compound & space group & case & observed & method & result \\
\hline
M-YTaO$_{4}$ & C2/c & +2% [100] uniaxial strain & unstrained YTaO4 (P2/c): volume = 12.21 Å³/atom (diffraction) & r2SCAN+SOC & mean atomic volume 12.3 Å3/atom \\
Hf$_{3}$ZrSe$_{8}$ & P-3m1 & pressure: 1 GPa & - & PBE0-1/3 & calculated E$_{g}$ 1.98 eV \\
MoPt$_{2}$ & Immm & (100) in-plane biaxial strain of +1.6%, no out-of-plane cell relaxation & - & HSE06 & lowest ω$_{opt}$(Γ) (< 0 if imaginary) 104.0 1/cm \\
NaCuSe & Cmcm & pressure: 6 GPa & - & r2SCAN & static ε$_{r}$ 9.9 \\
TaNiSi & F-43m & pressure: 20 GPa & - & HSE12s & calculated E$_{g}$ 0.00 eV \\
VWCu2 & Cmmm & - & - & SevenNet-0 (machine-learned potential) & formation energy from the elements 0.19 eV atom⁻¹ \\
Zr$_{4}$AgZn & P4/mmm & - & - & PBEsol & lowest ω$_{opt}$(Γ) (< 0 if imaginary) 83.48 1/cm; phonon-induced electrical resistivity parallel to the basal plane at 300 K 52.54 μΩ cm; phonon-limited resistivity along the c axis at 300 K 65.04 μΩ cm; EPC constant λ 0.621; electron mean free path λ (300 K) 2.783 nm \\
Ti$_{2}$GeN & R-3m & - & - & LDA & formation energy from the elements -1.44 eV atom⁻¹ \\
LaAgPt$_{2}$Zn$_{2}$ & Cccm & at the lattice parameters of LaAgPt$_{2}$Al$_{2}$ & - & PET-OMAD-S (machine-learned potential) & lowest ω$_{opt}$(Γ) (< 0 if imaginary) -42.24 1/cm \\
Ba3HfSn2O9 & P-3m1 & - & - & DD-r2SCANH & calculated smallest direct gap 5.712 eV \\
Pb$_{2}$HgSe$_{2}$Te & P-3m1 & - & - & HSE06 & calculated E$_{g}$ 0.47 eV \\
V$_{4}$ZrS$_{5}$Se$_{5}$ & P3m1 & - & - & MS-PBEl & total magnetic moment per atom 0.28 Bohr magnetons per atom \\